First-principles data

Within PET-OMat-S (machine-learned potential), Sb-site Bi (Bi_Sb) in Mg6GaSb (space group Pmm2) (1 in 4) is found to have a substitutional energy of 0.17 eV. HfZrTi2O8 (space group P2) was studied in GGA-PBE, where its mean bond length at the Zr site for 6-fold coordination equals 2.111 Å and its mean bond length at the Hf site for 6-fold coordination equals 2.091 Å. Within GGA-PBE, neutral W on the Zr site (W_Zr) in ZrW2 (space group Fd-3m) (24-atom cell) is found to have an electronic DOS in a window of about ±0.4 eV centered on the Fermi energy of 0.495 states/eV per atom. Experiment gives VSe (P63/mmc) a = 3.66, c = 5.988 Å (B8_1). VSe (space group P63/mmc) was studied in GGA-PBEsol (remark: not the ground state), where its unit-cell edge length a equals 3.659 Å, its unit-cell parameter c equals 5.776 Å, its theoretical density equals 6.441 g/cm^3, its average nearest-neighbour interatomic distance equals 2.559 Å and its shortest nearest-neighbor distance equals 2.559 Å. Neutral Sn on the Si site (Sn_Si) (site 4 of 6) in Si3GeSn2 (space group P1) (24-atom cell) was studied in GGA-PBEsol, where its mean radial displacement of the defect's first coordination shell (positive outward) equals 0.151 Å and its greatest distance moved by any host atom equals 0.192 Å. InGa3Al4P6As2 (space group Cm) was studied in GFN1-xTB (tight binding), where its isotropic shear modulus μ (Hill approximation) equals 32.97 GPa, its Young's modulus (Voigt–Reuss–Hill average) equals 85.25 GPa, its maximum phonon frequency at Γ (simulation cell) equals 388.0 cm⁻¹, its Poisson's ratio (Voigt–Reuss–Hill average) equals 0.293, its empirical-model Hv equals 4.979 GPa and its longitudinal acoustic velocity (polycrystalline average) equals 5.619 km/s. Within PBE+D3(BJ), ordered InSe0.5S0.5 (space group Pmn21) (remark: doubtful: it includes the strain energy of another functional's geometry) is found to have a formation energy of -0.53 eV/atom. Within GFN1-xTB (tight binding), InAl3As3P (space group Cm) is found to have a volume of 22.5 Å³ per atom. In experiments on GaSb (F-43m), the electron affinity is 4.06 eV (approximate value). the 2H-GaSb(11-20) surface (4.3 Å film) was studied in PBEsol+D3, where its conduction band minimum below the vacuum level equals 3.68 eV. As measured, bulk SnSe (orthorhombic layered, Pnma) has a smallest direct gap of 1.06 eV (single crystal, 300 K, spectroscopic ellipsometry). The (001) surface of rock-salt SnSe (space group Fm-3m) (14.9 Å film) was studied in HSE06 hybrid DFT, where its calculated E_g (direct) equals 0.366 eV. Within GGA-PBE, the (100) surface of CoNiSi2 (space group P21) (8.9 Å film) is found to have an electronic DOS in a window of about ±0.2 eV centered on the Fermi energy of 0.602 states/eV per atom. FeCoB (space group Ima2) was studied in PET-OMat-S (machine-learned potential), where its bulk modulus B_0 equals 243 GPa. ordered W0.5Mo0.5 (space group Cmmm) was studied in GGA-PBE, where its electronic DOS in a window of about ±0.2 eV centered on the Fermi energy equals 0.566 states/eV per atom. the Ti2CoCu(010) surface (space group P21/m) (9.0 Å film) was studied in DFT-LDA, where its electronic DOS in a window of about ±0.2 eV centered on the Fermi energy equals 0.994 states/eV per atom. Within PET-OMat-S (machine-learned potential), IrNi3Ge2Si2 (space group Pm) is found to have a volume of 13.6 Å³ per atom. The (110) surface of YPtBi (space group F-43m) (4.8 Å film) was studied in r2SCAN meta-GGA, where its average nearest-neighbour interatomic distance equals 2.712 Å, its film thickness t from the outermost nuclear positions equals 2.783 Å and its shortest nearest-neighbor distance equals 2.631 Å. Experimentally, ZrO2 (phase not stated) has an electron affinity of 2.4 eV. The (010) facet of baddeleyite (ZrO2) (7.8 Å film) was studied in GGA-PBEsol (remark: doubtful: the cell's symmetry or starting geometry may have kept it from a lower structure), where its conduction band minimum below the vacuum level equals 1.51 eV. A neutral Sn vacancy defect (Vac_Sn) (site 2 of 2) in MgCdSn2O6 (space group R3) (40-atom cell, from the pure elements) was studied in SevenNet-l3i5 (machine-learned potential), where its E_form equals 9.72 eV. Within DFT-LDA, a neutral W vacancy defect (Vac_W) in ordered W0.5Mo0.5O2 (space group P-6m2) (24-atom cell) is found to have a total spin magnetic moment of the cell of 0.099 μB and a largest atomic spin magnetic moment of 0.020 μB. Within GGA-PBE, InGaSn4P2 (space group P-6m2) is found to have a calculated E_gap of 0.00 eV. Within vdW-DF2, the (010) surface of PdNiSi2 (space group Pmn21) (21.5 Å film) is found to have an electronic DOS in a window of about ±0.2 eV centered on the Fermi energy of 0.344 states/eV per atom. Within GGA-PBE, a (010) surface slab of Cd2SnO4 (about 10 Å thick, with Ge for the outermost Cd) is found to have a valence band maximum below the vacuum level of 6.14 eV. Within GGA-PBE, the (10-10) surface of TaN (space group P-62m) (10.6 Å film) is found to have an average nearest-neighbour interatomic distance of 2.029 Å, a film thickness t from the outermost nuclear positions of 9.035 Å and a shortest nearest-neighbor distance of 1.926 Å. Within GGA-PBE, the MnRuP2(010) surface (space group Pmc21) (18.3 Å film) is found to have a surface energy σ of 2.30 J/m².